LaErCu2Si2 (P-3m1) was studied in HSE06, where its density of electronic states g(E) within roughly 0.2 eV on either side of the Fermi level equals 0.217 states/eV per atom, its spin polarization near the Fermi level equals 10.58 % and its maximum spin magnetic moment on a single atom equals 3.025 Bohr magnetons.

ScCa2TaO6 (Fm-3m) was studied in LDA (remark: doubtful: it includes the strain energy of another functional's geometry), where its enthalpy of formation equals -3.43 eV per atom.

C40 tantalum disilicide (P6_422) (+2% uniaxial strain along [11-20]) was studied in GGA-PBEsol, where its mean atomic volume equals 14.6 A^3/atom. Experiment gives unstrained TaSi2 (P6422) a volume of 14.47 Å³/atom (diffraction).

Al4NP2As (Pmm2) was studied in r²SCAN+D4 (remark: doubtful: it includes the strain energy of another functional's geometry), where its enthalpy of formation equals -0.77 eV per atom.

Within optPBE-vdW, HgF (I4/mmm) (at 1.5 GPa) is found to have a lowest zone-center optical phonon frequency (negative if imaginary) of 42.38 cm⁻¹.

Within HSE06+BSE, C2H4O2SSe (Pc) (-3% uniaxial strain along [010], other dimensions held) is found to have a binding energy of the lowest Q = 0 exciton of 1.881 eV and an index of refraction at 589 nm (excitons included) of 1.897.

Within PET-OMat-S (machine-learned potential), ZrRh6Ga (P4/mmm) is found to have a mean atomic volume of 14.9 A^3/atom.

Within r²SCAN0, Bi4Sc4Se8TeS3 (Pm) is found to have a theoretical VBM–CBM gap of 2.13 eV.